WC gives Ni in Im-3m (remark: doubtful) an electronic density of states near the Fermi level (within about 0.4 eV) of 1.701 states/eV per atom and a spin polarization P close to the Fermi level of -60.80 %. PBE gives monoclinic Ga$_2$O$_3$ a ΔE$_f$ of -1.82 eV/atom. In experiments on it, the formation enthalpy is -1080 kJ/mol (298 K). PBE0@PBE predicts that a (100) slab of anhydrite (CaSO$_4$) (film thickness 3.5 Å) has a computed lowest direct bandgap of 7.610 eV. PET-MAD-S 1.6 (machine-learned potential) predicts that Sn$_2$TiZr(100) surface in Pmn2$_1$ (film thickness 4.2 Å) has a surface energy of 1.16 J/m^2. r²SCAN gives Zr3Al in P63/mmc a volume of 21.1 Å3/atom. When Zr3Al (Pm-3m) is measured, the volume is 21.18 Å³/atom (diffraction). r²SCAN+D3(BJ) predicts that ThSe$_2$S in Pm has a D$_{calc}$ of 6.241 g/cm^3, a nearest-neighbor distance averaged over all atoms of 2.604 angstrom, an a-axis length of 5.628 angstrom, a b-axis lattice constant of 4.203 angstrom, a unit-cell parameter c of 9.571 angstrom and a ∠(a, c) of the conventional cell of 97.31 deg. r²SCAN gives Nb$_3$TaO$_{10}$ in Cm a ΔE$_f$ of -2.91 eV/atom. LDA predicts that a vanadium substitutional on Zr (site 2 of 4) in Pd$_3$PtZr$_4$Si$_4$ in Pm (1 in every 8 substituted) (remark: doubtful: the moment doesn't fit the electron count, so bands are partly filled on this k-mesh) has a M$_{tot}$ per cell of 0.724 Bohr magnetons and a maximum local spin moment of 0.858 Bohr magnetons. PW91 gives Al an electronic density of states near the Fermi level (within about 0.4 eV) of 0.403 states/eV per atom, a ħω_p (directional average) of 12.44 eV and a product of resistivity and electron mean free path, averaged over directions of 5.038 10⁻¹⁶ Ω m². In the lab, it shows a plasma energy of 12.3 eV (Drude fit to optical data) and a product of resistivity and mean free path of 7.6 10⁻¹⁶ Ω m² (single crystal, by Fuchs' model, residual resistivity against thickness). LDA predicts that WVS2Te2 in P3m1 has an electronic density of states near the Fermi level (within about 0.4 eV) of 0.409 states/eV per atom, a spin polarization P close to the Fermi level of -16.87 % and a maximum local spin moment of 0.552 Bohr magnetons. PBEsol gives Ge$_2$N$_2$O in Cmc2$_1$ a G$_H$ of 59.88 GPa and a modulus of elasticity (Hill average) of 143.1 GPa. r²SCAN predicts that a neutral missing Sn atom (V$_{\mathrm{Sn}}$) (site 2 of 6) in Sn$_2$CuAu in P3m1 (36-site supercell) has an electronic density of states near the Fermi level (within about 0.4 eV) of 0.345 states/eV per atom. r²SCAN gives MoWSi$_4$(100) surface in C2/m (film thickness 12.2 Å) (remark: doubtful: it includes the strain energy of another functional's geometry) a surface energy of 2.50 J/m^2. PBEsol predicts that an Ir substitutional on Pd (Ir$_{\mathrm{Pd}}$) in vacancy-ordered double perovskite PdCs$_2$I$_6$ (1 in every 4 substituted) has a M$_{tot}$ per cell of 0.996 Bohr magnetons and a maximum local spin moment of 0.186 Bohr magnetons. PET-OMat-S (machine-learned potential) predicts that a P substitutional on Se (P$_{\mathrm{Se}}$) in GeSb$_2$Se$_2$Te$_2$ in R$\bar{3}$m (1 in every 8 substituted) has an energy of substitution of 0.82 eV. PBE gives a neutral native Ba interstitial (Ba$_{\mathrm{i}}$) in Nb$_2$PbBaO$_6$ in Fm$\bar{3}$m (30-atom supercell, referenced to the pure elements) (remark: doubtful: it includes the strain energy of another functional's geometry) a ΔE$_f$ of 9.24 eV. PW91 predicts that AlAg in R$\bar{3}$m (remark: doubtful) has an avg. Fermi velocity v$_F$ of 8.625 10⁵ m/s. LAK gives a neutral Ge-on-S antisite in Ge3SSeTe in P3m1 (24-atom cell) a computed electronic gap between occupied and empty levels of 0.000 eV. rVV10 gives a neutral missing Te atom (V$_{\mathrm{Te}}$) (site 2 of 4) in MoW$_3$Se$_4$Te$_4$ in Pm (24-site supercell) a M$_{tot}$ per cell of 0.100 Bohr magnetons and a maximum local spin moment of 0.011 Bohr magnetons. r²SCAN predicts that a (001) film of CuAsS (about 11 Å thick) has a vacuum work function of 4.96 eV. r²SCAN predicts that Al$_2$GaSb$_3$(010) surface in Imm2 (film thickness 6.5 Å) has a vacuum work function of 4.90 eV. PBE gives PdFe(10$\bar{1}$0) surface in R$\bar{3}$m (film thickness 5.5 Å) a vacuum work function of 4.45 eV. LDA gives the (110) surface of zinc-blende AlAs in F-43m (6.1 Å film) a CBM depth below vacuum of 5.29 eV. In experiments on AlAs (zincblende, F-43m), the electron affinity is 3.5 eV (298 K). PBE+U predicts that Cu6In3AlGa2O12 in P-31m (remark: doubtful: it includes the strain energy of another functional's geometry) has an energy of mixing ΔE$_{mix}$ (reference states: Cu$_2$InGaO$_4$ and Cu$_2$InAlO$_4$, both in space group P$\bar{3}$m1) of -0.362 meV atom⁻¹.